With PET-OMat-S (machine-learned potential), we obtain for hexagonal TiCoGe (P6_3mc, no. 186) a volume of 14.1 Å³ per atom. With PET-MAD-S 1.6 (machine-learned potential), we obtain for monoclinic Y4Au2MgGa (C2/m, no. 12) (remark: doubtful) a volume of 23.8 Å³ per atom. Calculations on rhombohedral HfZr2Co9 (R-3m, no. 166) with DFT (PBEsol) yield a volume of 12.5 Å³ per atom. With DFT (PBEsol), we obtain for rhombohedral Lu4ZrTi3O14 (R-3m, no. 166) a volume of 11.6 Å³ per atom. Calculations on orthorhombic Ag2In4BiSbTe4 (C222, no. 21) with BEEF-vdW yield a volume of 37.3 Å³ per atom. With DFT (PBEsol), we obtain for tetragonal Cr4Fe5 (I4/mmm, no. 139) a volume of 10.9 Å³ per atom. With DFT (r2SCAN), we obtain for Zr3VN (C2/m) a volume of 17.8 Å³ per atom. With DFT (r2SCAN), we obtain for tetragonal Ta2NbMo5 (I4/mmm, no. 139) a volume of 16.4 Å³ per atom. Calculations on orthorhombic YSc3Sb4 (Cmmm, no. 65) with DFT (r2SCAN) yield a volume of 26.7 Å³ per atom. Calculations on monoclinic W2Mo2SeTe7 (Cm, no. 8) with r²SCAN+rVV10 yield a volume of 25.2 Å³ per atom. With rVV10, we obtain for orthorhombic TaNbW6S12Se4 (Imm2, no. 44) a volume of 19.6 Å³ per atom. With HSE06+D3(BJ), we obtain for monoclinic Hf3TaS2Te6 (P2/m, no. 10) a volume of 25.5 Å³ per atom. Calculations on tetragonal Ni6Co8AlRu (I4/mmm, no. 139) with PET-OMat-S (machine-learned potential) yield a volume of 11.1 Å³ per atom. Calculations on monoclinic LaBrI2 (P2_1/m, no. 11) with DFT (PBEsol) yield a volume of 35.0 Å³ per atom. With hybrid DFT (HSE06), we obtain for monoclinic Pt8Bi (C2/m, no. 12) a volume of 16.1 Å³ per atom. With MACE-MPA-0 (machine-learned potential), we obtain for tetragonal GaO (P4_12_12, no. 92) a volume of 16.3 Å³ per atom. With DFT (PBEsol), we obtain for monoclinic Tl2CO3 (C2/m, no. 12) a volume of 17.8 Å³ per atom. Calculations on orthorhombic Zr2ZnIn (Fmmm, no. 69) with MACE-MPA-0 (machine-learned potential) yield a volume of 20.4 Å³ per atom. Calculations on rhombohedral Pb3CdS2Se2 (R-3m, no. 166) with PET-MAD-S 1.6 (machine-learned potential) yield a volume of 26.3 Å³ per atom. As measured, ZnSiO3 (C2/c) has a volume of 11.05 Å³/atom (diffraction). With MACE-MPA-0 (machine-learned potential), we obtain for orthorhombic ZnSiO3 (Ibam, no. 72) (remark: doubtful: the cells may differ in a second way, such as a distortion that only some of them made, so their differences needn't come from the stated change) a volume of 14.5 Å³ per atom. In experiments on Mg2Ga (P-62c), the volume is 20.15 Å³/atom (diffraction). With DFT (r2SCAN), we obtain for rhombohedral Mg2Ga (R32, no. 155) a volume of 20.1 Å³ per atom. With SOGGA11, we obtain for tetragonal CsKTe (P4/nmm, no. 129) (remark: doubtful: it relaxed to a cell whose proportions differ from the given one's by over 8%) a volume of 58.4 Å³ per atom. Calculations on monoclinic Pd3NiSi4 (Pm, no. 6) with DFT (r2SCAN) yield a volume of 14.1 Å³ per atom. With DFT (PBEsol), we obtain for orthorhombic La6Ru6ZnCd2 (Immm, no. 71) a volume of 21.7 Å³ per atom.